formula	space group	case	method	remark	result	expt.
η-MoC	-	-	r²SCAN	-	enthalpy of formation 0.1 eV/atom	MoC (phase not stated): formation enthalpy -28.5 kJ/mol (298.15 K)
SrNi2Si2	I4/mmm	-	GGA-PBE	-	magnetization M 0.0 μB/atom	-
Na2Be3O4	C2	-	r²SCAN	-	computed VBM–CBM gap 4.2 eV	-
RbICl4	C2/c	-	r2SCAN+rVV10	-	magnetization M 0.0 μB/atom	-
Li3AlF6	C2/m	-	r²SCAN	-	enthalpy of formation -3.4 eV/atom	Li3AlF6 (C2/c): formation enthalpy -3384 kJ/mol (298 K, NIST-JANAF thermochemical tables)
Bi2Be2O5	C2/c	-	r²SCAN	without LO-TO splitting	highest-frequency Γ mode without LO–TO splitting 837 cm⁻¹	-
HfZrO2Se2	P4mm	-	r²SCAN	-	computed Kane parameter Ep for the transition across the lowest direct bandgap 0.01 eV	-
Li2MgSiS4	Pnma	-	r²SCAN	-	computed smallest valence-to-conduction band separation at the same k-point 2.87 eV	-
Ta3Ru4Rh2B6	P1	-	r²SCAN	-	enthalpy of formation -0.6 eV/atom	-
HfZrN2Se	P-3m1	temperature: 300	Boltzmann equation in r2SCAN	-	isotropic average of the lattice thermal conductivity tensor at 300 K (Boltzmann transport, r2SCAN meta-GGA) 12.87 W/(m·K); lattice thermal conductivity along the least conductive direction at 300 K (r2SCAN) 4.21 W/(m·K); maximum-to-minimum directional phonon thermal conductivity ratio at 300 K from the r²SCAN functional 4.1; r2SCAN average phonon linewidth-to-frequency ratio at 300 K 0.7 %; off-diagonal share of the lattice thermal conductivity at 300 K from r2SCAN Boltzmann transport 2 %	-
TiCu2Zn	Fm-3m	-	r2SCAN+rVV10	-	D_calc 7.73 g cm⁻³; ΔE vs. competing phases -25 meV per atom; cohesive energy 3.91 eV/atom; density of states at the Fermi level 0.38 per eV per atom	-
CdGa2Ge2Te2Br2	P-3m1	-	G0W0 with spin-orbit coupling	-	computed VBM–CBM gap 1.3 eV	-